Computed values

With DFT-PBEsol, we obtain for B2 RbCl (+3.6% strain along the [110] axis, no transverse cell relaxation) (remark: without LO-TO splitting) a highest Γ-point phonon frequency of 101 cm⁻¹. Measurements on RbCl (Fm-3m) find a highest zone-centre phonon of 118 cm⁻¹ (film, far-infrared transmission).
With DFT-r2SCAN, we obtain for TiZrNi2O6 [R3] a magnetic moment per atom of 0.40 μB per atom.
With DFT-PBEsol, we obtain for Hf4Al2CN [P-3m1] a ΔHf of -0.98 eV per atom.
With PBE+U, we obtain for V3Sr2KO10 [P4/mmm] a theoretical k-mesh bandgap (can be wider than the actual bandgap, values under 0.1 eV given as 0) of 0.30 eV.
Calculations on Ge2SbInTe5 [P3m1] with HSEsol yield a theoretical bandgap energy of 0.36 eV.
With DFT-PBE, we obtain for V2CdO6 [C2/m] a theoretical bandgap energy of 2.46 eV.
Calculations on cubic NaTaO3 [Pm-3m] (+2% biaxial strain in the (001) plane) with HSE06@PBE yield a theoretical smallest direct gap of 4.797 eV. Experimentally, unstrained NaTaO3 (orthorhombic perovskite, Pnma) has a band gap of 4.0 eV.
Calculations on Ga2ScBP4 [Pm] with DFT (LDA) yield an electron band mass of 0.45 m0.
Calculations on GaAl2PAs2 [P3m1] (+2% biaxial strain in the (0001) plane) with DFT-PBEsol (remark: doubtful) yield a relative permittivity εr (electronic contribution, averaged over directions) of 10.64 and an orientationally averaged refractive index in the long-wavelength limit of 3.261.
Calculations on SnGeTe4 [Cmmm] with DFT-PBE yield a mean atomic volume of 34.1 Å³ per atom.
Calculations on SnSiO3 [Cm] with DFT-PBEsol (remark: doubtful: the result may have an error that comes from the set-up or the analysis) yield an average distance from the Sn site to the atoms in its nearest-neighbour shell of 2.398 Å.
Calculations on spinel CdGa2O4 [Fd-3m] with DFT-PBEsol yield a theoretical bandgap energy of 1.50 eV. As measured, CdGa2O4 (Fd-3m) has a band gap of 3.5 eV (powder, diffuse reflectance).
Calculations on H2PbCr2As2O10 [C2/m] with DFT (LDA) (remark: doubtful) yield an orientationally averaged effective hole mass (harmonic average) of 6.293 m0.
With DFT-PBEsol, we obtain for Mn2SeTe [P-6m2] ((0001) biaxial strain, ε = +2.4%) a mean density of states in a window of roughly ±0.2 eV centred on EF of 0.077 states/eV per atom and a largest on-site spin moment of 4.020 μ_B.
With DFT (LDA), we obtain for SnCdTe2 [Cmmm] a mean atomic volume of 28.3 Å³ per atom.
Calculations on Ge2HfZrO6 [P4mm] with DFT-r2SCAN yield a crystal density of 6.149 g/cm^3, a ⟨dNN⟩ of 2.044 Å, an a-axis length of 5.683 Å, a lattice constant c of 4.273 Å and an average nearest-neighbor distance at the 4-coordinate Ge site of 2.293 Å.
With DFT-HSE06, we obtain for SnSi4Ge5 [I-4m2] a theoretical smallest direct gap of 0.794 eV.
With PET-OMAD-S (machine-learned potential), we obtain for In4P3Sb [R3m] a ΔHf of -0.13 eV per atom.
Calculations on NbN [Fm-3m] with DFT-PBEsol yield an a-axis length of 4.378 Å, a crystal density of 8.462 g/cm^3, a ⟨dNN⟩ of 2.189 Å and a d_min(Nb–any atom) of 2.189 Å. Experimentally, it has a = 4.388 Å (δ, NaCl type, N-deficient, NbN0.88-NbN0.98) and a density of 8.371 g/cm³ (NaCl type, 298 K, theoretical, from lattice constants).
Calculations on BiO2 [I41/amd] with DFT (LDA) (remark: doubtful: it includes the strain energy of another functional's geometry) yield an E − E_fluorite of -1.46 meV/atom.
Calculations on cubic perovskite CaSnO3 [Pm-3m] with DFT-PBE yield a mean atomic volume of 13.4 Å³ per atom. In the lab, CaSnO3 (Pm-3m) shows a volume of 12.28 Å³/atom (diffraction).
Calculations on Sb [Fm-3m] with DFT (LDA) yield a mean density of states in a window of roughly ±0.2 eV centred on EF of 0.687 states/eV per atom and an average band velocity magnitude at EF of 14.03 10⁵ m/s.
Calculations on NbZrGe2 [Immm] with MACE-MPA-0 (machine-learned potential) yield a mean atomic volume of 18.0 Å³ per atom.
Calculations on Hf3C2 [P63/mmc] (pressurized to 3 GPa) with rVV10 yield a mean density of states in a window of roughly ±0.2 eV centred on EF of 0.272 states/eV per atom.